DFT results

NiAs-type beryllium telluride in P63/mmc; GGA-PBEsol; volumetric mass density: 6.066 g/cc; mean nearest-neighbour distance: 2.655 Å; a-axis lattice constant: 3.809 Å; c-axis lattice parameter: 5.952 Å; shortest Be nearest-neighbor distance: 2.655 Å; vs measured: BeTe (F-43m): density 5.09 g/cm³
face-centered cubic elemental ruthenium; r²SCAN; volumetric mass density: 12.38 g/cc; mean nearest-neighbour distance: 2.676 Å; a-axis lattice constant: 3.785 Å; average of the 12 shortest interatomic distances from the Ru site: 2.676 Å; vs measured: Ru (hexagonal, P63/mmc): density 12.3 g/cm³ (298 K)
L21 Ni2CuSn; GGA-PBEsol; volumetric mass density: 9.710 g/cc; mean nearest-neighbour distance: 2.553 Å; a-axis lattice constant: 5.896 Å; average of the 8 shortest interatomic distances from the Cu site: 2.553 Å; vs measured: a = 5.932 Å (diffraction)
cubic LaGdB12 in Fm-3m, +2% uniaxial strain along [110]; GGA-PBEsol; volumetric mass density: 5.048 g/cc; mean nearest-neighbour distance: 1.837 Å; shortest B–neighbor distance in the first coordination shell: 1.637 Å; longest B–neighbour distance in the first coordination sphere: 1.760 Å; mean transverse normal strain: -0.564 %
W2VSi6 in Fmmm; GGA-PBE; volumetric mass density: 8.038 g/cc; mean nearest-neighbour distance: 2.596 Å; a-axis lattice constant: 4.537 Å; cell length b: 7.863 Å; c-axis lattice parameter: 13.60 Å; average of the 10 shortest interatomic distances from the V site: 2.607 Å
tetragonal strontium monoxide (SrO) in P4/nmm; rev-vdW-DF2; volumetric mass density: 5.164 g/cc; mean nearest-neighbour distance: 2.452 Å; a-axis lattice constant: 4.429 Å; c-axis lattice parameter: 3.396 Å; average of the 4 shortest interatomic distances from the Sr site: 2.452 Å; vs measured: SrO (cubic, Fm-3m): density 5.1 g/cm³ (298 K)
Ge5C3 in P-43m, -1% uniaxial strain along [001]; GGA-PBE; volumetric mass density: 5.601 g/cc; mean nearest-neighbour distance: 2.103 Å; shortest Ge–neighbor distance in the first coordination shell: 2.075 Å; longest Ge–neighbour distance in the first coordination sphere: 2.288 Å; mean transverse normal strain: 0.276 %
tetragonal TlGaF4 in I-4m2; GGA-PBE; volumetric mass density: 5.056 g/cc; mean nearest-neighbour distance: 1.998 Å; a-axis lattice constant: 7.684 Å
cubic ScHfFe4 in F-43m, +1.5% biaxial strain in the (110) plane; GGA-PBEsol; volumetric mass density: 9.045 g/cc; mean nearest-neighbour distance: 2.555 Å; shortest Sc–neighbor distance in the first coordination shell: 2.828 Å; longest Sc–neighbour distance in the first coordination sphere: 3.004 Å; strain along the (110) plane normal: -1.201 %
trigonal Lu2Ge2O5 in P-3m1; rVV10; volumetric mass density: 7.302 g/cc; mean nearest-neighbour distance: 2.292 Å; a-axis lattice constant: 3.433 Å; c-axis lattice parameter: 12.82 Å
elpasolite cesium sodium lanthanum chloride; GGA-PBE; volumetric mass density: 3.049 g/cc; mean nearest-neighbour distance: 3.017 Å; a-axis lattice constant: 11.17 Å; average of the 6 shortest interatomic distances from the Na site: 2.806 Å; vs measured: a = 10.992 Å (X-ray powder diffraction); Cs2NaLaCl6 (elpasolite, Fm-3m): density 3.26 g/cm³ (single crystal, Ce-doped)
tetragonal tungsten(IV) sulfide (WS2) in P42/mnm; GGA-PBEsol; volumetric mass density: 7.629 g/cc; mean nearest-neighbour distance: 2.354 Å; a-axis lattice constant: 5.838 Å; c-axis lattice parameter: 3.167 Å; average of the 6 shortest interatomic distances from the W site: 2.370 Å; vs measured: WS2 (tungstenite, P63/mmc): density 7.7325 g/cm³ (X-ray)
rhombohedral In2Al2SbAs3 in R3m; GGA-PBEsol; volumetric mass density: 4.822 g/cc; mean nearest-neighbour distance: 2.562 Å; a-axis lattice constant: 4.247 Å; c-axis lattice parameter: 41.67 Å; average of the 4 shortest interatomic distances from the Sb site: 2.640 Å
CdZnS2 in P3m1; GGA-PBEsol; volumetric mass density: 4.577 g/cc; mean nearest-neighbour distance: 2.390 Å; a-axis lattice constant: 3.938 Å; c-axis lattice parameter: 13.07 Å; average of the 4 shortest interatomic distances from the S site: 2.428 Å
tetragonal Hf2VRu in P4/mmm; GGA-PBEsol; volumetric mass density: 12.62 g/cc; mean nearest-neighbour distance: 2.781 Å; a-axis lattice constant: 3.185 Å; c-axis lattice parameter: 6.602 Å; average of the 8 shortest interatomic distances from the Ru site: 2.770 Å
trigonal Ge3Sn2C3 in P3m1; GGA-PBE; volumetric mass density: 6.004 g/cc; mean nearest-neighbour distance: 2.060 Å; a-axis lattice constant: 3.266 Å; c-axis lattice parameter: 14.71 Å; first-shell ⟨d⟩ at the Sn site: 2.246 Å